1. CaCu2Zn9 (space group I41/amd), (210) surface: r²SCAN surface energy per unit area 1.1 J/m²
2. FeBeB (space group Cmcm): r²SCAN modulus of elasticity in shear 149 GPa, E 353 GPa
3. Rb$_6$Au$_2$Se (space group Immm), (121) surface: r2SCAN+rVV10 surface energy per unit area 0.2 J/m²
4. Fe$_2$ReAl (space group Fm$\bar{3}$m), (110) surface: r²SCAN surface energy per unit area 2.2 J/m²
5. RuPSe (space group P2$_1$/c): r²SCAN theoretical density 7.12 g/cm^3, energy above the lowest-energy combination of other phases 156 meV per atom, cohesive energy 4.61 eV atom⁻¹; vs experimental value: density = 7.14 g/cm³ (arsenopyrite type, 298 K, X-ray density)
6. Pt$_2$CuIn (space group P4/mmm): r²SCAN theoretical density 15.31 g/cm^3, energy above the lowest-energy combination of other phases 9 meV per atom, cohesive energy 4.84 eV atom⁻¹, density of states at the Fermi energy 0.26 per eV per atom
7. V$_6$NiGa (space group Pm$\bar{3}$): the RPA on formation and cohesion (on r2SCAN's orbitals) RPA-calculated E$_{form}$ -0.16 eV atom⁻¹
8. HfSe$_2$S (space group P2$_1$/m): optB86b-vdW E$_{form}$ -1.1 eV atom⁻¹
9. Cu(IO3)2 (space group P21/m): HSE computed VBM–CBM gap 3.5 eV
10. MgPdTe (space group F$\bar{4}$3m): derived from the RPA on a second structure type (on r2SCAN's orbitals) magnitude of the RPA energy difference from the ZrBeSi-type phase 288 meV per atom
11. MgInGaTe$_4$ (space group I$\bar{4}$): HSE computed VBM–CBM gap 2.1 eV
12. ε-Mn$_4$N: r²SCAN theoretical density 6.19 g/cm^3, energy above the lowest-energy combination of other phases -17 meV per atom, cohesive energy 3.85 eV atom⁻¹, density of states at the Fermi energy 0.44 per eV per atom; vs experimental value: density = 6.789 g/cm³ (X-ray density)
13. MnCo2Ga4 (space group P4/mmm), (102) surface: r²SCAN WF 4.5 eV
14. ordered ScIn$_{0.5}$Al$_{0.5}$ (space group Fm$\bar{3}$m): r²SCAN total magnetic moment per atom 0.0 μB/atom
15. BaZn$_2$O$_3$ (space group Immm), spin polarisation off: r²SCAN theoretical density 6.59 g/cm^3, cohesive energy 4.28 eV atom⁻¹
16. YBi(BO$_3$)$_2$ (space group R$\bar{3}$), (10$\bar{1}$7) surface: r²SCAN surface energy per unit area 0.6 J/m²
17. Y$_4$AsS$_3$ (space group R$\bar{3}$m): r²SCAN compression modulus 93 GPa
18. LiYO$_2$ (space group P4/nmm): r²SCAN compression modulus 122 GPa
19. MgGa2Te2S2 (space group R-3m): r2SCAN+rVV10 E$_{form}$ -0.9 eV atom⁻¹
20. HgCd$_2$Se$_2$S (space group Cmc2$_1$), (010) surface: r2SCAN+rVV10 surface energy per unit area 0.4 J/m²
21. Ba3NiSb2O9 (space group P-3m1): r²SCAN volume per atom 14 Å³ per atom; vs experimental value: Ba3NiSb2O9 (P63mc): volume = 14.15 Å³/atom (diffraction)
22. orthorhombic BeSiN$_2$ (space group Pna2$_1$), (120) surface: r2SCAN+rVV10 ionization potential 5.8 eV
23. Hf$_2$ZrO (space group Cc), (001) surface: r²SCAN surface energy per unit area 2.0 J/m²
24. CrF$_4$ (space group C2/c): r2SCAN+DMFT at 600 K DMFT fractional weight of one magnetic ion species in the states at the poorer gap edge 80 %, mean persistent Cr moment (DMFT) 1.96 μB